According to r2SCAN+D3(BJ), a sheet of β-GaSe (P63/mmc) (3 layers) has a cleaving energy of 0.26 J m⁻².
According to r2SCAN meta-GGA, the (110) surface of zinc-blende GaP (F-43m) (9.7 Å film) has a surface energy γ of 0.91 J m⁻². When it is measured, the surface energy is 1.9 J/m² (zinc-blende, (110) face).
At the GGA-PBEsol level, ordered Ta0.25Nb0.75N(100) surface (Imm2, #44) (7.3 Å slab) shows a surface energy γ of 3.27 J m⁻².
According to rev-vdW-DF2, Hf3S5Se (P3m1, #156) has a calculated width of the largest electronic gap close to E_F of 0.456 eV and a calculated ε(lowest unoccupied) − ε(highest occupied) of 0.456 eV. Experiment gives Hf3S5Se (alloy, P-3m1) a band gap of 1.73 eV (300 K, optical absorption edge).
According to GGA-PBE, Sr2TiSnO6(100) surface (I4/m, #87) (5.6 Å slab) has an electron affinity of 2.41 eV.
At the GGA-PBE level, the (10-10) surface of cinnabar-type HgSe (P3121) (9.8 Å film) shows an electron affinity of 4.54 eV.
At the MACE-MPA-0 (machine-learned potential) level, cadmium ferrite (CdFe2O4) shows an average volume per atom of 12.4 Å^3/atom.
At the GGA-PBE level, TiN(001) surface (6.3 Å slab) shows a surface energy γ of 1.28 J m⁻².
According to DFT-LDA, the Co_Fe^× defect (next to 3 Co, 6 Fe, 3 Ni and 2 Pt) in Fe3CoPtNi (P3m1, #156) (cell size N_atoms = 36) has a DOS within ~0.4 eV of E_F of 0.962 states/eV per atom, an electron spin polarization in an energy window around E_F of -7.91 % and a largest local spin magnetic moment μ_spin of 2.530 μ_B.
At the GGA-PBE level, InGaN2 (R-3m) shows a calculated direct band gap of 0.734 eV. As measured, In0.5Ga0.5N (alloy, wurtzite, P63mc) has a band gap of 1.75 eV (film, 295 K, optical absorption).
At the PBE+D3(BJ) level, H4MgCdO4 (C2/m) shows a calculated band gap E_g of 2.45 eV.
At the PBE+D3(BJ) level, a freestanding sheet of 2H-LaBr2 (P63/mmc, #194) (2 monolayers) shows a cleaving energy of 0.25 J m⁻².